DFT results

| Compound | Space group | System | measured | Theory | Remark | Result |
|---|---|---|---|---|---|---|
| SnCdS | P21/m | - | - | DFT-PBEsol | - | density of states within about 0.2 eV of the Fermi level 0.272 states/eV per atom; shear modulus (Hill average) 9.57 GPa; Young's modulus (Hill average) 26.16 GPa; Poisson's ratio (Hill average) 0.367; longitudinal speed of sound in a polycrystal 2.770 km/s; transverse speed of sound in a polycrystal 1.268 km/s |
| Nb4TiTaGe4 | P4/m | under biaxial strain of +2.25% in the (110) plane | - | DFT (LDA) | - | density of states within about 0.2 eV of the Fermi level 0.572 states/eV per atom |
| ordered Ta0.5Nb0.5Mo | Pmmm | under biaxial strain of -1% in the (010) plane | - | MACE-MPA-0 (machine-learned potential) | - | energy relative to the unstrained cell 3.468 meV/atom; mean in-plane stress, positive in tension -3.379 GPa |
| C6H10Cl4N4Pd | P-1 | P = 1.5 GPa | - | HSE06+D3 | - | calculated smallest direct gap 3.614 eV |
| Ga4Co5Fe | P4/mmm | - | - | DFT (r2SCAN) | - | net magnetic moment 0.62 μB per atom |
| Ir2FeNb | P4/mmm | - | - | DFT-PBEsol | - | volume 13.8 Å³ per atom |
| LaY3Ge2Mo2O16 | C2 | - | - | DFT-PBEsol | doubtful | mean electron effective mass 2.09 electron masses |
| ordered Mg0.5Hg0.5O | Pmmn | - | - | SevenNet-l3i5 (machine-learned potential) | - | bulk modulus 99 GPa |
| PSeO | I4/mmm | - | - | DFT (r2SCAN) | - | density of states within about 0.2 eV of the Fermi level 0.143 states/eV per atom |
| ordered PbS0.4Se0.2Te0.4 | I4mm | P = 2 GPa | - | DFT (r2SCAN) | - | lattice constant a 4.371 Å; lattice constant c 31.15 Å; density 8.006 g/cm³; mean distance to the nearest neighbour 2.941 Å; shortest distance from Se to its first shell of neighbours 2.896 Å; longest distance from Se to its first shell of neighbours 3.091 Å |
| C2ZnN2 | I-42d | - | - | rVV10 | doubtful: it relaxed to a cell whose proportions differ from the given one's by over 8% | mean electron effective mass 3.69 electron masses |
| ordered Hf0.5Zr1.5PbAs | P-6m2 | - | - | DFT (r2SCAN) | - | calculated band gap 0.00 eV |
| AlCdZnRh4Ti | P4mm | +2% [001] uniaxial strain | - | DFT-PBEsol | - | volume 14.2 Å³ per atom |
| Co2NbTi3 | P4/mmm | - | - | DFT (LDA) | - | calculated band gap 0.00 eV |
| Cd3Sn3S4Se2 | C2/m | - | - | PET-MAD-S 1.6 (machine-learned potential) | - | lowest optical phonon at the zone centre (negative if imaginary) 23.69 cm⁻¹ |
| Cu2Pd5Sb | I4/mmm | - | - | PET-OMat-S (machine-learned potential) | without LO-TO splitting | highest zone-center phonon frequency 215 cm⁻¹ |
| PdZr6Se2 | P-62m | P = 10 GPa | - | hybrid DFT (HSE06) | - | density of states within about 0.2 eV of the Fermi level 0.364 states/eV per atom |
| C5H5I3Zr | P21/m | at 1.5 GPa | - | r2SCAN+D3(BJ)-ATM | - | volume 17.5 Å³ per atom |
| Ir6WTi | P-6m2 | - | - | OFR2 | - | calculated band gap 0.00 eV |
| C6H9N5Pd | P-1 | P = 4 GPa | C6H9N5Pd (P-1) at ambient pressure: volume 10.02 Å³/atom (150 K, diffraction) | r2SCAN+D3(BJ) | - | volume 8.3 Å³ per atom |
| FeHfBC | P4/nmm | under biaxial strain of +1.5% in the (001) plane | - | DFT-PBEsol | not the ground state | volume 10.5 Å³ per atom |
| KGaBiH | P3m1 | - | - | DFT-PBEsol | - | volume 25.4 Å³ per atom |
| GaZn2Pd4Mg | Cmmm | P = 4 GPa | - | BEEF-vdW | - | calculated band gap 0.00 eV |
| HfSrS3 | Cmcm | - | - | hybrid DFT (HSE06) | - | calculated band gap 1.78 eV |
| C30H20OTe | P-1 | - | - | HSE06+D3(BJ) | - | calculated smallest direct gap 2.006 eV; hole mass (harmonic mean over directions) 3.065 m_e |
| LuLiO2 | I41/amd | (110) biaxial strain, ε_∥ = +1.5%, ε_⊥ = 0 | - | AM05 | - | mean electron effective mass 0.41 electron masses |
| ZrNbGe | I4/mmm | - | - | BEEF-vdW | doubtful: it includes the strain energy of another functional's geometry | formation energy -0.68 eV per atom |
| Mo8W2Nb | C2/m | under biaxial strain of -0.8% in the (010) plane | - | DFT-PBEsol | - | volume 15.4 Å³ per atom |
| CrAl | Fd-3m | -1.5% biaxial strain in the (110) plane | - | DFT (LDA) | - | largest spin moment on one atom 0.000 μB; energy relative to the unstrained cell 4.448 meV/atom; mean in-plane stress, positive in tension -4.144 GPa |
| Nb4CrCuB4 | P4/m | - | - | hybrid DFT (HSE06) | - | calculated band gap 0.00 eV |
| ordered Co2Sn0.5Ge0.5 | Pmc21 | - | - | DFT-PBEsol | - | density of states within about 0.4 eV of the Fermi level 1.193 states/eV per atom; spin polarisation near the Fermi level -35.79 %; largest spin moment on one atom 0.816 μB |
| CrRbSe2 | C2/c | - | - | PET-OMat-S (machine-learned potential) | doubtful: it relaxed to a cell whose proportions differ from the given one's by over 8% | volume 30.6 Å³ per atom |